DFT results

r²SCAN gives KNa2BiBr6 (R3) a minimum optical phonon frequency ω$_{min}$ at the Γ point (imaginary modes negative) of 43.12 cm-1.

r2SCAN+D3(BJ) gives NbTi3C2N2 (I4/mmm) a formation energy from the elements of -1.5 eV atom⁻¹.

SevenNet-l3i5 (machine-learned potential) gives Cs2NaLuF6 (Fm-3m) a mean atomic volume of 19 Å3/atom.

rVV10 predicts that Ag$_{2}$HOCl (No. 99) (remark: without LO-TO splitting) has a highest phonon wavenumber at q = 0 (without LO–TO splitting) of 3572 cm-1.

HISS gives TiMnF$_{6}$ (No. 2) a calculated energy gap of 4.9 eV.

PBEsol gives ordered KSe$_{0.25}$S$_{0.75}$ (No. 156) a bulk elastic modulus of 17 GPa.

AK13 predicts that Mg$_{2}$CaSe$_{3}$ (No. 164) has a calculated energy gap of 3.7 eV.

MACE-MPA-0 (machine-learned potential) predicts that CuAu$_{3}$ (No. 123) has a mean atomic volume of 17 Å3/atom. As measured, CuAu3 (Pm-3m) has a volume of 15.58 Å³/atom (diffraction).

LDA predicts that α-Mg$_{2}$C$_{3}$ (shear strain of +2.25% between the [001] and [010] directions) has a calculated minimum direct energy gap of 2.660 eV.

PBEsol gives orthorhombic ordered Mg0.5Hg0.5S0.25Se0.25Te0.5 (Cmm2, #35) (in the unit cell of Cd2Hg2SSeTe2) a minimum optical phonon frequency ω$_{min}$ at the Γ point (imaginary modes negative) of 19.12 cm-1.

PET-MAD-S 1.6 (machine-learned potential) gives Al$_{6}$BAs$_{7}$ (No. 160) a mean atomic volume of 22 Å3/atom.

HSE06 predicts that In$_{4}$BSb$_{5}$ (No. 160) has an average DOS within approximately ±0.2 eV of the Fermi level of 0.048 states/eV per atom.

HSE06+BSE predicts that AlInMgO$_{4}$ (No. 74) has a refractive index at 589 nm including excitonic effects of 1.935.

PBE0 predicts that ZnHg$_{2}$PbTe$_{3}$S (No. 25) has a calculated energy gap of 1.7 eV.

TM gives Ir$_{3}$RuSr$_{8}$ (No. 221) (ε_[111] = +2%, uniaxial) an average DOS within approximately ±0.4 eV of the Fermi level of 0.765 states/eV per atom, an energy relative to the unstrained structure of 0.722 meV atom⁻¹ and a stress along the uniaxial loading direction (positive for tension) of 0.411 GPa.

r²SCAN gives YLiRb$_{2}$F$_{6}$ (No. 225) a ρ$_{calc}$ of 4.079 g/cm3, an average nearest-neighbor distance of 2.288 Å, a length of lattice vector a of 8.527 Å and a ⟨d$_{NN}$⟩ (Y site, 6-fold coordination) of 2.167 Å.

MACE-MPA-0 (machine-learned potential) gives Lu2PdAg (P4/mmm) a minimum optical phonon frequency ω$_{min}$ at the Γ point (imaginary modes negative) of 56.06 cm-1.

mBEEF gives Al$_{2}$CuTi (No. 123) a mean atomic volume of 14 Å3/atom.

optB88-vdW predicts that Zn2C (P63/mmc) has a formation energy from the elements of 0.9 eV atom⁻¹.

r2SCAN+SOC gives Al$_{3}$In$_{2}$N$_{3}$P$_{2}$ (No. 160) a mean atomic volume of 16 Å3/atom.

MACE-MPA-0+D3(BJ) (machine-learned potential) predicts that Ba$_{2}$NaKBr$_{6}$ (No. 146) has a formation energy from the elements of -2.2 eV atom⁻¹.

HSE06 gives Zn$_{2}$CdMgTeS$_{3}$ (No. 8) a calculated energy gap of 2.1 eV.

PBEsol gives VMnF6 (R-3) (remark: not the ground state) a formation energy from the elements of -2.6 eV atom⁻¹.

PBEsol predicts that AgAuF$_{6}$ (No. 149) has a CBM effective mass of 1.15 m0.

PBEsol gives ZnSe (No. 156) a mean atomic volume of 22 Å3/atom. In the lab, ZnSe (F-43m) shows a volume of 22.55 Å³/atom (diffraction).

r²SCAN predicts that ZnCr$_{2}$B (No. 194) has a ρ$_{calc}$ of 6.636 g/cm3, an average nearest-neighbor distance of 2.150 Å, a length of lattice vector a of 2.869 Å, a unit-cell parameter c of 12.65 Å and a ⟨d$_{NN}$⟩ (Zn site, 12-fold coordination) of 2.761 Å.

GAM gives TiZrGe$_{2}$O$_{8}$ (No. 21) a formation energy from the elements of -2.1 eV atom⁻¹.

PBEsol predicts that Mo$_{5}$ZrC$_{6}$ (No. 123) has a formation energy from the elements of -0.1 eV atom⁻¹.

r2SCAN+D3(BJ) gives K$_{2}$SrO$_{2}$ (No. 12) (remark: doubtful: it relaxed to a cell whose proportions differ from the given one's by over 8%) a calculated energy gap of 1.8 eV.

HSE06 predicts that ThMgLi$_{2}$Te$_{4}$ (No. 10) has a CBM effective mass of 0.47 m0.

HSE06 gives Bi$_{2}$CeLi$_{3}$ (No. 164) (-1.5% biaxial strain parallel to (10$\bar{1}$0)) a calculated energy gap of 0.2 eV.

r2SCAN+D3(BJ) gives P$_{4}$Se$_{4}$Br$_{3}$Cl (No. 8) a minimum optical phonon frequency ω$_{min}$ at the Γ point (imaginary modes negative) of -61.25 cm-1.